DFT results

Formula  Symmetry  Case  Functional  Remark  Result  experiment
Zr2Ti2VN5  R-3m, #166  -  SevenNet-0 (machine-learned potential)  -  Hill-averaged shear modulus GH 95.31 GPa; Young's modulus (Voigt–Reuss–Hill average) 250.4 GPa; single-crystal elastic constant C11 334.9 GPa; single-crystal elastic constant C12 152.5 GPa; single-crystal elastic constant C13 178.9 GPa; single-crystal elastic constant C33 327.8 GPa  -
rutile germanium oxide  P42/mnm, #136  relaxed from the rutile structure  GW (G0W0 from PBE)  -  calculated Eg 3.27 eV  band gap 4.6 eV (rutile)
NbV3O8  C222  -  DFT (PBEsol)  -  mean density of states in a window of roughly ±0.4 eV centred on EF 0.593 states/eV per atom; DOS spin polarization near EF 94.12 %  -
Ag2InGaTe4  Aem2, #39  -  DFT-LDA  -  calculated density 6.173 g/cm³; ⟨dNN⟩ 2.657 Å; a 8.835 Å; length of lattice vector b 8.866 Å; c lattice constant 12.51 Å  -
CuCo5O6  P3m1, #156  P = 8 GPa  DFT (PBE)  -  mean density of states in a window of roughly ±0.4 eV centred on EF 0.980 states/eV per atom; DOS spin polarization near EF -35.72 %; largest local magnetic moment (spin contribution) 2.383 μB  -
GaAlN2  Cm, #8  (001) plane strained biaxially by -1%  DFT (PBE)  -  average volume per atom 11.0 Å³/atom  -
LaScB2O6  R-3, #148  -  r2SCAN meta-GGA  -  a 4.983 Å; c lattice constant 16.52 Å; calculated density 4.227 g/cm³; ⟨dNN⟩ 1.561 Å; shortest Sc nearest-neighbour distance 2.113 Å; maximum distance from Sc to its first-shell neighbors 2.113 Å  -
CoPtNi2Si4  Pm, #6  -  PET-OMat-S (machine-learned potential)  -  formation enthalpy -0.54 eV/atom  -
Ba2TiSnO6  P4/mmm, #123  in the Sr2TiSnO6 lattice  DFT-LDA  -  ⟨dNN⟩ 2.106 Å; mean Ba-site bond distance (CN = 12) 2.789 Å  -
AlB2-type tantalum diboride  P6/mmm, #191  +2.25% [11-20]/[1-100] shear strain  DFT (PBE)  -  lowest zone-centre optic mode frequency (negative when imaginary) 383.4 cm^-1  -
HfPtSi  F-43m, #216  under uniaxial strain of +2% in the [001] direction  HSE06@PBE  -  calculated Eg 1.41 eV  -
Pd3Ni3GeSi2  P-6, #174  (0001) plane strained biaxially by -3%  DFT (PBE)  -  mean density of states in a window of roughly ±0.2 eV centred on EF 0.273 states/eV per atom  -
B6N5As  Amm2  -  PET-OMAD-S (machine-learned potential)  doubtful: it includes the strain energy of another functional's geometry  formation enthalpy -0.66 eV/atom  -
Mg3HgZn2O6  Cm, #8  -  DFT (PBEsol)  -  formation enthalpy -1.88 eV/atom  -
BeCd2ZnSe4  Pmm2, #25  -  PET-OMat-S (machine-learned potential)  without LO-TO splitting  top zone-centre optical mode 446 cm^-1  -
Zr3Ta3C4Ge2  P3m1, #156  -  DFT-LDA  -  formation enthalpy 0.01 eV/atom  -
Al2TaNbO8  Cm, #8  (001) plane strained biaxially by +1.2%  DFT (PBEsol)  -  energy relative to the unstrained structure 4.034 meV per atom; average in-plane stress (tensile positive) 4.466 GPa  -
molybdenum diarsenide  C2/m, #12  starting from the C2 structure  DFT (PBEsol)  -  calculated density 8.203 g/cm³; ⟨dNN⟩ 2.535 Å; a 9.046 Å; length of lattice vector b 3.279 Å; c lattice constant 7.681 Å; lattice angle β of the conventional cell 119.1 degrees  a = 9.07, b = 3.3, c = 7.73 Å (powder, X-ray diffraction, on the paper's own axes)
zinc-blende gallium(III) nitride  F-43m, #216  -  r2SCAN meta-GGA  -  average volume per atom 11.4 Å³/atom  GaN (P63mc): volume 11.52 Å³/atom (diffraction)
GaAl3N4  P-43m, #215  biaxially strained by +2% in the (001) plane, cell otherwise fixed  PET-OMAD-S (machine-learned potential)  -  energy relative to the unstrained structure 10.99 meV per atom; average in-plane stress (tensile positive) 7.876 GPa  -
Pb3SeTe2  C2/m, #12  C2/m-ordered  DFT (PBEsol)  -  calculated density 8.340 g/cm³; ⟨dNN⟩ 3.112 Å; a 7.752 Å; length of lattice vector b 13.43 Å; c lattice constant 7.756 Å; lattice angle β of the conventional cell 109.5 degrees  -
FeNiB2  I-4m2, #119  (001) plane strained biaxially by -3.6%  PET-OMat-S (machine-learned potential)  -  average volume per atom 7.7 Å³/atom  -
In4GaScN6  Cm, #8  -  HSE06 hybrid DFT  -  calculated direct band gap 1.920 eV  -
CdHgZn2S4  P3m1, #156  (0001) plane strained biaxially by -3%  MACE-MPA-0 (machine-learned potential)  -  average volume per atom 22.4 Å³/atom  -